Simulation summary

| crystal | symmetry | system | observed | theory | remark | result |
|---|---|---|---|---|---|---|
| eta-AuSn4 | Ccce | +1.5% shear strain between [010] and [001] | - | vdW-DF3-opt1 | - | density of states N(E) averaged over approximately E_F ± 0.2 eV 0.449 states/eV per atom |
| Zn3HgS2Se2 | R3m | - | - | Stillinger-Weber (force field) | - | bulk modulus 74 GPa |
| Sn2Hf3S3Se7 | P3m1 | - | - | rev-vdW-DF2 | - | CBM effective mass 0.42 m_0 |
| double perovskite Ba2FeMoO6 | Fm-3m | -2.4% biaxial strain in the (110) plane, other dimensions held | unstrained Ba2FeMoO6 (double perovskite, Fm-3m): saturation moment per atom = 0.3 μB (polycrystal, high-field value, low temperature, SQUID magnetometry) | r2SCAN | - | net spin moment 0.40 μ_B/atom |
| AgAuIn4 | Ama2 | - | - | HISS | - | calculated band gap 0.00 eV |
| ordered Mg0.25Cd0.75O | Pmmm | biaxial ε_∥ = +3%, (001) plane | - | BLYP | - | calculated band gap 0.00 eV |
| ZnRu3Hf4 | P4/mmm | fixed Hf4Fe3Zn cell | - | vdW-DF-cx | - | calculated band gap 0.00 eV |
| Ni5PdTe6Se2 | R3m | under 1 GPa | - | PBEsol | - | density of states N(E) averaged over approximately E_F ± 0.4 eV 0.592 states/eV per atom |
| ordered Hf1.5Ti0.5N | Amm2 | biaxial ε_∥ = +1%, (001) plane | - | r2SCAN | doubtful | strain energy per atom 4.010 meV atom⁻¹ |
| Ga6PAs5 | C2 | under uniaxial strain of +1% in the [100] direction | - | HSE06 | - | calculated band gap 1.43 eV |
| BaSr5 | P4/mmm | - | - | PBEsol | - | bulk modulus 12 GPa |
| Ga4InAlAg2La2 | Pmm2 | - | - | r2SCAN | - | bulk modulus 78 GPa |
| SnCd3Pb2S6 | P3m1 | - | - | r2SCAN | - | CBM effective mass 0.22 m_0 |
| Ti2PtAl3 | R-3m | - | - | HSE06 | without LO-TO splitting | top zone-centre optical mode 544 cm^-1 |
| Cu2SiSe2Te | Imm2 | - | - | PBEsol | - | formation energy from the elements -0.20 eV per atom |
| ordered NbSe0.5S0.5 | Cm | - | - | GFN1-xTB (tight binding) | - | density of states N(E) averaged over approximately E_F ± 0.4 eV 1.859 states/eV per atom |
| Sn2Ta2S7Se | P3m1 | under 2 GPa | - | HSE06+D3(BJ) | - | average volume per atom 19.4 Å³/atom |
| Co3PtNbTa | R3m | - | - | r2SCAN | doubtful: the cells may be in different spin or electronic states, so their differences needn't come from the stated change | formation energy from the elements -0.14 eV per atom |
| Al6Sn4TiHf | I-42m | - | - | r2SCAN+D3(BJ)-ATM | - | density of states N(E) averaged over approximately E_F ± 0.4 eV 0.352 states/eV per atom |
| TaZrSTe3 | P3m1 | biaxial ε_∥ = -3%, (0001) plane | - | optB88-vdW | - | average volume per atom 25.9 Å³/atom |
| BiLaZn2O6 | R-3 | - | - | PBEsol | doubtful | hole conductivity effective mass (directional harmonic mean) 1.466 m_0 |
| SnNiMn2 | P4/mmm | - | - | PBEsol+DMFT | - | largest paramagnetic-state d-shell local moment at long times 3.377 μ_B; maximum equal-time d-shell moment 3.557 μ_B |
| Y2MoO6 | Ccce | - | Y2MoO6 (C2/c): volume = 12.70 Å³/atom (diffraction) | PBEsol | - | average volume per atom 12.5 Å³/atom |
| BiLi | Pm-3m | - | - | r2SCAN | - | density of states N(E) averaged over approximately E_F ± 0.2 eV 0.332 states/eV per atom; average band velocity magnitude at E_F 14.98 10⁵ m/s |
| WTa2S4Te2 | P3m1 | - | - | rev-vdW-DF2 | - | density of states N(E) averaged over approximately E_F ± 0.2 eV 0.716 states/eV per atom |
| Ag4Ni3Sr2 | Fmmm | - | - | HSE06 | - | calculated band gap 0.00 eV |
| BiSb3S2Se2Te2 | Pm | -1.2% uniaxial strain along [100] | - | HSE06+D3 | - | cell length a 6.974 angstrom; unit-cell parameter b 4.079 angstrom; c lattice constant 10.47 angstrom; density 6.061 g/cm³; average nearest-neighbor distance ⟨d_NN⟩ 2.767 angstrom; smallest first-neighbour distance of selenium 2.936 angstrom |
| LiC2O2 | C2/m | - | - | OFR2 | - | formation energy from the elements -1.06 eV per atom |
| K4Na2SbBi | P-6m2 | - | - | HSE06 | - | calculated lowest direct bandgap 0.592 eV; hole conductivity effective mass (directional harmonic mean) 0.413 m_0 |
| ZrPdSi | P63mc | - | - | HSE06 | doubtful: it includes the strain energy of another functional's geometry | formation energy from the elements -1.03 eV per atom |
| SbAs | Imm2 | - | - | HSE06+D3(BJ) | doubtful | density of states N(E) averaged over approximately E_F ± 0.4 eV 0.078 states/eV per atom |
| V2TiN | P4/nmm | fixed ZrV2N cell | - | HSE06 | - | calculated band gap 0.00 eV |